DFT results

When 19H-SiC in P3m1, #156 (ε_biax = +1.2% in the (0001) plane) is calculated with PBE, the V/N is 10.7 Å³/atom. In the lab, unstrained SiC (P3m1) shows a volume of 10.34 Å³/atom (diffraction).
We ran PET-OMAD-S (machine-learned potential) on BaSrTi2O6 in P4mm, #99 ([100] axis strained uniaxially by +2.4%) and found that its E(ε) − E(0) is 4.836 meV atom⁻¹ and its uniaxial stress σ (positive in tension) is 5.265 GPa.
We ran HSEsol on LuAlO3 in R32, #155 (at the lattice parameters of ScAlO3) and found that its computed minimum direct band gap is 6.656 eV.
When Co2Ni2PbGe in P3m1, #156 is calculated with PBEsol, the cell parameter a is 4.022 Å, the c lattice constant is 5.553 Å, the volumetric mass density is 10.99 g/cc, the avg. NN distance r_NN is 2.380 Å, the shortest Ge–neighbor distance in the first coordination shell is 2.270 Å and the maximum distance from Ge to its first-shell neighbors is 2.440 Å.
When In2GeHfO7 in Cm, #8 (ε_biax = -1.5% in the (001) plane) is calculated with PBEsol, the V/N is 13.8 Å³/atom.
When InGa2P3 in I-4m2, #119 ([100] axis strained uniaxially by -2.4%) is calculated with r²SCAN, the V/N is 21.7 Å³/atom.
When Pd2AlSi2 in P-3m1, #164 is calculated with MACE-MPA-0 (machine-learned potential) (remark: without LO-TO splitting), the highest-frequency Γ mode without LO–TO splitting is 270 cm⁻¹.
We ran PBE on Ag3Au3Sn2 in R-3m and found that its ΔH_f is -0.04 eV atom⁻¹.
We ran HSE06@PBE on a two-dimensional structure of HfZrS4 and found that its VBM depth below vacuum is 6.88 eV.
We ran PBEsol on CdZnHf2O6 in R3, #146 (remark: without LO-TO splitting) and found that its highest-frequency Γ mode without LO–TO splitting is 662 cm⁻¹.
We ran GFN1-xTB (tight binding) on 2H-WSe2 in P63/mmc (-2% biaxial strain in the (0001) plane) and found that its CBM effective mass is 0.46 m0.
We ran MACE-MPA-0 (machine-learned potential) on TaNbW2 in P2/m, #10 ([010] axis strained uniaxially by -3%) and found that its V/N is 16.9 Å³/atom.
We ran PBEsol on YInGa2O6 in P-3m1, #164 and found that its ΔH_f is -2.32 eV atom⁻¹.
We ran PBE on Fe4CdB4Pb in Cmmm (at 4 GPa) and found that its magnetic moment per atom is 0.44 μ_B/atom.
When Zn4SSeTe2 in P3m1, #156 is calculated with PET-OMat-S (machine-learned potential) (remark: without LO-TO splitting), the highest-frequency Γ mode without LO–TO splitting is 289 cm⁻¹.
When WSSe in P-6m2 (P-6m2 order with 35% unlike pairs) is calculated with PBE+D3(BJ), the energy per atom referenced to the P-6m2-ordered phase with 30% unlike pairs is -1.282 meV atom⁻¹.